{"formula": "Fe1 Ir2 V1", "sg": "No. 47", "xc": "SevenNet-0 (machine-learned potential)", "lowest Γ-point phonon frequency excluding acoustic modes (imaginary reported as negative) [cm-1]": 68.35}
{"formula": "Hf1 O6 Sc2 Sr1", "sg": "No. 187", "xc": "r2SCAN", "E_form [eV/atom]": -3.18}
{"formula": "wurtzite cadmium monosulfide", "sg": "No. 186", "xc": "PBEsol", "V/N [Å³ per atom]": 24.8, "measured": "volume = 25.12 Å³/atom (diffraction)"}
{"formula": "Be2 Se3 Te2 Zn3", "sg": "No. 8", "xc": "HSE06", "calculated E_gap [eV]": 2.62}
{"formula": "C8H12N4", "sg": "No. 2", "xc": "DD-r2SCANH", "calculated E_gap [eV]": 7.42}
{"formula": "Hf1 Ni1 Si4 Ta2", "sg": "No. 25", "case": "at 3 GPa", "xc": "optB88-vdW", "calculated E_gap [eV]": 0.00}
{"formula": "ordered In0.625Ga0.375Bi", "sg": "No. 12", "xc": "PBEsol", "bulk modulus B [GPa]": 51}
{"formula": "Sb1 Se1 Te1 Tl1", "sg": "No. 160", "xc": "PET-OMAD-S (machine-learned potential)", "bulk modulus B [GPa]": 31}
{"formula": "germanium disulphide (GeS2)", "sg": "No. 14", "case": "in the SiS2 lattice", "xc": "evGW@r2SCAN", "calculated E_gap [eV]": 3.83, "measured": "unstrained GeS2 (amorphous): optical gap = 3.15 eV"}
{"formula": "F6 Li1 Rb1 Sn1", "sg": "No. 149", "xc": "HSE06", "ρ_calc [g/cm^3]": 3.471, "nearest-neighbor distance averaged over all atoms [angstrom]": 2.084, "unit-cell edge length a [angstrom]": 5.407, "cell parameter along the c axis [angstrom]": 6.143, "average Sn-site bond length (6 nearest neighbors) [angstrom]": 1.979}
{"formula": "Ge2 Ir1 Ni3 Si2", "sg": "No. 38", "xc": "MS2", "remark": "doubtful: it includes the strain energy of another functional's geometry", "E_form [eV/atom]": -0.28}
{"formula": "TiTa2W8", "sg": "C2/m", "xc": "HISS", "calculated E_gap [eV]": 0.00}
{"formula": "Cl4 Li2 Mn1", "sg": "No. 121", "case": "(001)-plane biaxial strain: +1.6%", "xc": "HSE06", "calculated E_gap [eV]": 5.68}
{"formula": "Pd2 S1", "sg": "No. 194", "xc": "r2SCAN", "ρ_calc [g/cm^3]": 8.517, "nearest-neighbor distance averaged over all atoms [angstrom]": 2.456, "unit-cell edge length a [angstrom]": 3.503, "cell parameter along the c axis [angstrom]": 8.985, "average S-site bond length (6 nearest neighbors) [angstrom]": 2.456}
{"formula": "Ir1 Se3 Y4", "sg": "No. 65", "xc": "SevenNet-0 (machine-learned potential)", "remark": "without LO-TO splitting", "highest-frequency Γ mode without LO–TO splitting [cm-1]": 186}
{"formula": "MoP", "sg": "I41md", "xc": "WC", "near-Fermi-level density of states (DOS, window half-width ≈ 0.2 eV) [states/eV per atom]": 0.620, "⟨vF⟩ [10⁵ m/s]": 3.894}
{"formula": "Al9 Mo1 Ni1 Ta1", "sg": "No. 146", "xc": "PET-OMat-S (machine-learned potential)", "arithmetic mean of the Voigt and Reuss shear moduli [GPa]": 66.98, "VRH Young's modulus [GPa]": 170.1, "elastic stiffness constant C11 [GPa]": 191.0, "elastic stiffness constant C12 [GPa]": 87.83, "elastic stiffness constant C13 [GPa]": 74.62, "elastic stiffness constant C33 [GPa]": 257.2}
{"formula": "Cs3CuGe4", "sg": "Pmmn", "xc": "PBEsol", "me* [m_0]": 0.77}
{"formula": "BaPbTi2O6", "sg": "Amm2", "case": "+2.4% uniaxial strain along [010], other dimensions held", "xc": "PET-OMAD-S (machine-learned potential)", "total energy per atom referenced to zero strain [meV per atom]": 5.121, "uniaxial stress (+ tensile, − compressive) [GPa]": 5.211}
{"formula": "Cu3AgPb2Te6", "sg": "P1", "case": "+3% uniaxial strain along [001]", "xc": "HSE06", "calculated E_gap [eV]": 0.00}
{"formula": "Ca1 In2 O6 Si1", "sg": "No. 9", "case": "(001)-plane biaxial strain: -1.2%", "xc": "EV93", "me* [m_0]": 0.39}
{"formula": "brannerite UTi2O6", "xc": "PBEsol", "V/N [Å³ per atom]": 12.1, "measured": "volume = 12.45 Å³/atom (diffraction)"}
{"formula": "Cu1 F6 Ga1 Rb1", "sg": "No. 149", "xc": "SevenNet-l3i5 (machine-learned potential)", "E_form [eV/atom]": -2.37}
{"formula": "As1 P2 Se2", "sg": "No. 12", "xc": "rev-vdW-DF2", "near-Fermi-level density of states (DOS, window half-width ≈ 0.2 eV) [states/eV per atom]": 0.102}